Computed values

When full-Heusler VMn2Si (under an applied pressure of 7.5 GPa) is calculated with OFR2, the volume is 10.7 Å³ per atom.
We ran LDA on Nb2CrMn in Fm-3m, No. 225 (+2% [001] uniaxial strain) and found that its volume is 13.9 Å³ per atom.
We ran r2SCAN on In2Al3As3P2 in R3m (at 3 GPa) and found that its volume is 23.1 Å³ per atom.
We ran r2SCAN-L on ThCr2Si2-type LaNi2As2 ((001) in-plane biaxial strain of +1.5%) and found that its volume is 17.5 Å³ per atom.
When Zn3Ag in P-6m2, No. 187 is calculated with WC, the volume is 14.7 Å³ per atom.
When Rb2KTlCl4 in P2/m, No. 10 is calculated with PET-OMat-S (machine-learned potential), the volume is 35.6 Å³ per atom.
We ran PBEsol on YAlN2 in P3m1, No. 156 (-1.5% [1-100] uniaxial strain) and found that its volume is 14.0 Å³ per atom.
When SrSe in R3m, No. 160 is calculated with PET-MAD-S 1.6 (machine-learned potential), the volume is 31.0 Å³ per atom. Measurements on SrSe (Fm-3m) find a volume of 30.23 Å³/atom (diffraction).
When ZrSn3S5Se3 in R3m, No. 160 is calculated with PBEsol, the volume is 24.3 Å³ per atom.
When SnPbGe4S2Te4 in Cm, No. 8 ((001) in-plane biaxial strain of -1.5%) is calculated with HSE06, the volume is 26.9 Å³ per atom.
We ran r2SCAN+SOC on Ta2Nb4Mo3W3 in Cm, No. 8 and found that its volume is 16.7 Å³ per atom.
We ran PBEsol on ScAuTe2 in R-3m, No. 166 and found that its volume is 31.4 Å³ per atom.
When Pd5Ag in P4/mmm is calculated with r2SCAN, the volume is 15.3 Å³ per atom.
When PtNiSi4 in R-3m, No. 166 is calculated with LDA, the volume is 14.3 Å³ per atom.
We ran AM05 on Rb2RuO2Cl4 in I4/mmm, No. 139 and found that its volume is 26.7 Å³ per atom.
When Ba2Sr2SbBr5 in Immm, No. 71 is calculated with r2SCAN+D3(BJ)-ATM, the volume is 38.2 Å³ per atom.